Simulation summary

LDA gives the (100) surface of Sc2InAl2N5 (C2/m) (8.8 Å film) a calculated E_g of 0.22 eV.

PBE+D4 gives Se (P3_121) a calculated largest spacing between adjacent energy levels near the Fermi level of 0.434 eV and a calculated gap between the highest occupied and lowest unoccupied levels of 0.434 eV. In experiments on it, the band gap is 1.8 eV (0 K).

mBJ gives PtPdSe4 (platinum palladium selenide) (P2_1/c) a calculated gap between the highest occupied and lowest unoccupied levels of 0.177 eV.

PBE gives YCI (C2/m) a near-Fermi-level density of states (DOS, window half-width ≈ 0.2 eV) of 0.286 states/eV per atom.

HSE06@PBE predicts that the (110) surface of ordered PbS0.5Se0.5 (P4/mmm) (d_slab = 12.0 Å) has a valence band maximum below the vacuum level of 4.63 eV.

PBEsol predicts that a neutral interstitial Li atom (Li_i) in PbGeSi14 (P-42m) (calculated in a cell of 32 atoms) has a largest displacement of a host atom of 0.081 Å.

PBE predicts that a (010) film of SnSiO4 (about 10 Å thick ({110} on the underlying tetragonal axes), with Se for the outermost O) has a work function Φ of 5.20 eV.

r2SCAN gives InGa2AlSbAs3 (Cm) an electron effective mass m* of 0.06 m_e.

PBE+D3(BJ) gives a two-dimensional (2D) nanosheet of ε-GaTe (P-6m2) (thickness of 3 layers) a calculated E_g of 0.62 eV. When GaTe (C2/m) is measured, the band gap is 1.67 eV (nanostructure, 4 layers, room-temperature photoluminescence peak).

HSE03 predicts that LaLuN2 (lanthanum lutetium nitride) (P4/mmm) (remark: doubtful: the step to a band edge, which was taken from another method's bands, may not hold here) has a calculated E_g of 0.00 eV.

PBE+D3(BJ) gives ordered Bi2Se0.5S2.5 (Pm) a formation enthalpy of -0.47 eV/atom.

rev-vdW-DF2 gives Sc2Al intermetallic (P6_3/mmc) a near-Fermi-level density of states (DOS, window half-width ≈ 0.2 eV) of 1.256 states/eV per atom.

PBEsol gives the (10-11) surface of SrCd2As2 (strontium cadmium arsenide) (P-3m1) (d_slab = 10.2 Å) a valence band maximum below the vacuum level of 3.88 eV.

HSE06@PBE gives the (001) surface of MgZr2O5 (magnesium zirconium oxide) (Cmcm) (d_slab = 15.6 Å) a valence band maximum below the vacuum level of 6.61 eV.

MACE-MPA-0 (machine-learned potential) predicts that Sc2AlGaO6 (scandium aluminum gallium oxide) (R3) has an aggregate shear-wave velocity V_S of 4.423 km s⁻¹ and a Debye temperature (elastic) of 670.4 K.

PET-OMat-S (machine-learned potential) predicts that a neutral Zn vacancy (site 2 of 2) in 4H-ZnS (P63mc) (under +1.6% of biaxial strain in the (0001) plane, 32-atom cell, Zn-rich) has an E_form of 3.88 eV.

r2SCAN gives the (11-20) surface of ordered CdSe0.5Te0.5 (P3m1) (d_slab = 4.5 Å) a valence band maximum below the vacuum level of 5.97 eV.

LDA gives a two-dimensional (2D) nanosheet of graphite (C) (P6_3/mmc) (thickness of 4 layers) (remark: doubtful) a work function Φ of 4.54 eV. In the lab, C (graphene, P63/mmc) shows a work function of 4.34 eV (monolayer, film).

PBEsol gives the (010) surface of PdNiGeSi (P2_1/m) (d_slab = 5.2 Å) a near-Fermi-level density of states (DOS, window half-width ≈ 0.2 eV) of 0.413 states/eV per atom.

PBE gives the (001) surface of rock-salt NaH (d_slab = 16.8 Å) an E_vac − E_CBM of 0.93 eV.

PBE+D3(BJ) gives a neutral S vacancy (site 3 of 3) in NbWS3Se (P3m1) (24-atom cell, from the pure elements) an E_form of 3.80 eV.

PET-OMAD-S+D3(BJ) (machine-learned potential) gives a two-dimensional (2D) nanosheet of ordered In0.5Ga0.5S (R3m) (1 ML) a cleaving energy of 0.44 J/m².

LDA gives F substituting for O (site 3 of 4) in a sheet of CuGaO2 (25% F) a near-Fermi-level density of states (DOS, window half-width ≈ 0.4 eV) of 0.275 states/eV per atom.

PBE predicts that a neutral Te vacancy in Te (Pm-3m) (32-atom cell, from the pure elements) has an E_form of 0.35 eV. When Te (P3121) is measured, the vacancy formation energy is 0.8 eV (single crystal, approximate, from quenched-in acceptor concentration attributed to vacancies, quenching).